Calculated properties

crystal	symmetry	system	functional	remark	result	measured
AlCoMn₂	F-43m	shear strain of +4.5% between the [110] and [001] directions	r²SCAN	-	mean distance to the closest neighbouring atom 2.492 Å; minimum first-shell distance around Co 2.482 Å; longest center-to-vertex distance in the Co coordination polyhedron 2.639 Å	-
BAl₆N₆As	R3m	-	PBEsol	-	E_f -1.0 eV atom⁻¹	-
ZnCuAgSiTe₄	I-4	-	HSE06	-	lattice constant a 6.078 Å; c-axis length 12.34 Å; ρ_calc 5.648 g/cm3; mean distance to the closest neighbouring atom 2.595 Å	-
zinc-blende SiGe	-	-1.2% biaxial strain parallel to (110)	GFN1-xTB (tight binding)	without LO-TO splitting	top zone-centre optical mode 347 cm⁻¹	Si0.5Ge0.5 (diamond-type random alloy, Fd-3m): highest zone-centre phonon 490 cm⁻¹ (film, 300 K, Raman scattering)
In₂MgSe₂Te₂	P1	-	DD-RSH-CAM	-	calculated energy gap 2.2 eV	-
white tin (Sn)	-	ε_[100] = -3.6%, uniaxial	HSE06	-	lowest ω_opt(Γ) (< 0 if imaginary) 47.02 cm⁻¹	-
LiNaRb₂S₂	P-4m2	-	PET-OMat-S (machine-learned potential)	-	GH 11.81 GPa; Young's modulus (Voigt–Reuss–Hill average) 30.22 GPa; stiffness matrix element C11 39.56 GPa; stiffness matrix element C12 14.24 GPa; stiffness matrix element C13 16.29 GPa; stiffness matrix element C33 33.28 GPa	-
spinel In₂CdO₄	-	+2.4% biaxial strain parallel to (111)	PBEsol+D3(BJ)	-	energy difference ΔE with respect to the unstrained lattice 11.21 meV per atom; mean in-plane stress (negative in compression) 5.186 GPa	-
L12 Al₃Ta	-	-	r²SCAN	-	E_f -0.2 eV atom⁻¹	Al3Ta (I4/mmm): formation enthalpy -95.3 kJ/mol (298 K, Knudsen effusion mass spectrometry)
SnRhIrHf	I-4m2	-	PBEsol	-	stiffness matrix element C13 174.2 GPa; stiffness matrix element C33 331.2 GPa; stiffness matrix element C44 78.20 GPa; Poisson's ratio from the Hill-averaged bulk and shear moduli 0.337; aggregate compressional wave velocity VP 4.618 km/s; isotropic aggregate VS 2.288 km/s	-
AlGa₂InAs₄	P3m1	-	PBE0	-	calculated smallest direct gap 1.737 eV	-
NbO	Pm-3m	-	LDA	-	mean density of states in a window of roughly ±0.2 eV centred on EF 0.394 states/eV per atom	-
InAuBaGe₂	I4mm	-	r²SCAN	-	mean density of states in a window of roughly ±0.2 eV centred on EF 0.354 states/eV per atom; direction-averaged Drude plasma frequency 5.375 eV; basal-plane Drude plasma energy ħω_p 5.930 eV; Drude ħω_p (c-axis component) 4.041 eV; ⟨ρλ⟩ (orientational average) 16.57 10⁻¹⁶ Ω m²; product of resistivity and electron mean free path in the ab plane 14.04 10⁻¹⁶ Ω m²	-
LuOBr	P4/nmm	-	HSE06	-	calculated smallest direct gap 5.600 eV	-
CrVO4-type GaPO₄	-	-	r²SCAN	-	calculated smallest direct gap 4.348 eV	GaPO4 (P3121): band gap 7.1 eV
GaKPo₂	I4/mcm	-	HISS	-	lowest ω_opt(Γ) (< 0 if imaginary) 45.30 cm⁻¹	-
Na2AlGaSe4	I-42m	-	r2SCAN+D3(BJ)-ATM	-	E_f -1.1 eV atom⁻¹	-
TaNb2VC4	P3m1	on the lattice of TaNb2SiC4	PBEsol	-	mean density of states in a window of roughly ±0.2 eV centred on EF 0.408 states/eV per atom	-
V4AuSnC2	P-6m2	-	MS-B86bl	-	calculated energy gap 0.0 eV	-
AuMgAs	P6₃mc	-	r²SCAN	-	volume per atom 20 A^3/atom	-
AuNaTe	F-43m	-	AM05	-	GH 15.54 GPa; Young's modulus (Voigt–Reuss–Hill average) 42.04 GPa; stiffness matrix element C11 59.97 GPa; stiffness matrix element C12 41.52 GPa; stiffness matrix element C44 22.04 GPa; Poisson's ratio from the Hill-averaged bulk and shear moduli 0.353	-
SnCu₂Au	I-4m2	-	PET-OMat-S (machine-learned potential)	-	bulk modulus B 103 GPa	-
Ca₂MgS₃	Immm	-	DD-RSH-CAM	-	calculated energy gap 4.4 eV	-
MoMgO₄	P2₁/c	-	HSE06	-	calculated energy gap 6.1 eV	MoMgO4 (C2/m): band gap 4.97 eV (single crystal, optical absorption edge)
BaPt3Ga2	P6/mmm	-	PBEsol	-	E_f -0.8 eV atom⁻¹	-
Bi₂EuO₄I	P4/mmm	-	PBEsol	-	volume per atom 18 A^3/atom	volume 18.52 Å³/atom (diffraction)
SnCu₂Au₂	I4mm	-	r²SCAN	-	mean density of states in a window of roughly ±0.2 eV centred on EF 0.231 states/eV per atom	-
NiCoRuW	Pmmm	(001) in-plane biaxial strain of +3%, no out-of-plane cell relaxation	WC	-	mean density of states in a window of roughly ±0.2 eV centred on EF 0.775 states/eV per atom; average band velocity magnitude at EF 2.622 10⁵ m/s; DOS spin polarization near EF -31.18 %; maximum local spin moment 0.674 μ_B	-
Ti₂Ge	I4/mmm	-	PBEsol	-	E_f -0.7 eV atom⁻¹	-
Ga₂SeTe₂	Cc	-	PBEsol	-	volume per atom 29 A^3/atom	-
Cd₃MgGe₂O₈	R-3m	-	PET-OMat-S+D3(BJ) (machine-learned potential)	-	GH 56.29 GPa; Young's modulus (Voigt–Reuss–Hill average) 149.7 GPa; stiffness matrix element C11 211.9 GPa; stiffness matrix element C12 104.1 GPa; stiffness matrix element C13 109.0 GPa; stiffness matrix element C33 251.0 GPa	-
Mg₂BaSb₂	I4/mmm	lattice fixed to that of BaMg₂Bi₂	r²SCAN	-	calculated smallest direct gap 1.129 eV	-